DFT results

rhombohedral CaCoF$_{6}$ [R$\bar{3}$m], on the lattice of BaCoF6
functional: r2SCAN+rVV10
theoretical band gap E$_{g}$: 0.84 eV

tetragonal YLuVAsO$_{8}$ [I$\bar{4}$m2]
functional: PBEsol
C44: 54.61 GPa
maximum zone-centre vibrational frequency of the computational cell: 903.4 cm⁻¹
mixing enthalpy with respect to I$\bar{4}$m2 Y$_{2}$VAsO$_{8}$ and I$\bar{4}$m2 Lu$_{2}$VAsO$_{8}$: 5.800 meV/atom
Poisson's ratio (Hill): 0.326
isotropic aggregate V$_{P}$: 6.229 km/s
isotropic aggregate V$_{S}$: 3.167 km/s

rhombohedral La$_{4}$Cd$_{3}$Ga [R$\bar{3}$m], on the lattice of La4Zn3Ga
functional: PBEsol
average DOS within approximately ±0.2 eV of the Fermi level: 1.083 states/eV per atom

trigonal InGaAlAs$_{3}$ [P3m1], +3% uniaxial strain along [0001]
functional: r2SCAN+D3(BJ)
E$_{strain}$: 8.446 meV/atom
σ (uniaxial, tension positive): 3.773 GPa

rhombohedral ZnIn$_{2}$S$_{4}$
functional: SevenNet-l3i5+D3(BJ) (machine-learned potential)
lowest ω$_{opt}$(Γ) (< 0 if imaginary): 23.75 cm⁻¹

InAl2N3 [P3m1], +2.25% biaxial strain in the (10-10) plane, other dimensions held
functional: r²SCAN
theoretical direct band gap: 1.206 eV

cubic MgY$_{3}$N [Pm$\bar{3}$m]
functional: MACE-MPA-0 (machine-learned potential)
lowest ω$_{opt}$(Γ) (< 0 if imaginary): 104.0 cm⁻¹

rhombohedral InGa$_{6}$P$_{7}$ [R3m]
functional: PBEsol
remark: doubtful
ε$_{∞}$ (isotropic average): 10.83
long-wavelength index of refraction (isotropic average): 3.290

tetragonal Sr$_{3}$Sc$_{2}$O$_{6}$ [I4/mmm]
functional: r²SCAN
electron band mass: 1.31 m_0

rhombohedral Ga$_{3}$Al$_{2}$N$_{3}$P$_{2}$ [R3m], on the lattice of Ga3Al2N3As2
functional: TASK
average DOS within approximately ±0.2 eV of the Fermi level: 0.045 states/eV per atom

tetragonal Sc$_{2}$ZnAl [P4/mmm], +3% biaxial strain in the (110) plane, other dimensions held
functional: r²SCAN
average DOS within approximately ±0.2 eV of the Fermi level: 0.607 states/eV per atom
mean Fermi speed: 3.809 10⁵ m/s
E$_{strain}$: 20.78 meV/atom
avg. in-plane stress (+ = tension): 5.422 GPa

cubic CeO$_{2}$, -3% biaxial strain in the (110) plane
functional: PBEsol
volume per atom: 12.7 Å³/atom
measured: unstrained CeO2 (Fm-3m): volume 13.20 Å³/atom (diffraction)

monoclinic Ag$_{2}$PbO$_{2}$ [C2/c]
functional: r²SCAN
remark: without LO-TO splitting
top zone-centre optical mode: 482 cm⁻¹

tetragonal Pt$_{5}$InGa [P4/mmm]
functional: r²SCAN
enthalpy of formation: -0.43 eV per atom

rhombohedral InGa$_{2}$Se$_{2}$ [R3m]
functional: HSE06
lowest ω$_{opt}$(Γ) (< 0 if imaginary): 55.40 cm⁻¹

tetragonal Mg$_{2}$ZrIn [P4/mmm]
functional: revTPSS
remark: doubtful: it includes the strain energy of another functional's geometry
enthalpy of formation: -0.04 eV per atom

trigonal NaMgAu$_{2}$In$_{2}$ [P$\bar{3}$m1]
functional: PET-MAD-S 1.6 (machine-learned potential)
C44: 11.41 GPa
Poisson's ratio (Hill): 0.348
isotropic aggregate V$_{P}$: 2.816 km/s
isotropic aggregate V$_{S}$: 1.361 km/s
θ$_{D}$^el: 164.9 K

C4 Ca1 N4 S4 Sr1 [C2, monoclinic]
functional: HSE06
theoretical band gap E$_{g}$: 4.81 eV

triclinic ZrSn$_{3}$Te$_{5}$Se$_{3}$ [P1]
functional: LDA
volume per atom: 28.1 Å³/atom

orthorhombic Si$_{2}$Ge$_{3}$C [Imm2], +1.5% shear strain between [010] and [100]
functional: PBEsol+SOC
theoretical band gap E$_{g}$: 0.00 eV

wurtzite BeTe [P6$_{3}$mc], -1.2% biaxial strain in the (0001) plane
functional: PBEsol
volume per atom: 21.6 Å³/atom

AgPN2 [I-42d]
functional: r2SCAN+rVV10
theoretical band gap E$_{g}$: 2.36 eV

delta′-NbN [P63/mmc], +0.5% biaxial strain in the (11-20) plane
functional: LDA
average DOS within approximately ±0.2 eV of the Fermi level: 0.201 states/eV per atom
mean Fermi speed: 4.804 10⁵ m/s
E$_{strain}$: 0.974 meV/atom
avg. in-plane stress (+ = tension): 3.603 GPa

rhombohedral ordered HgSe$_{0.8}$Te$_{0.2}$ [R$\bar{3}$m]
functional: r²SCAN
volume per atom: 24.5 Å³/atom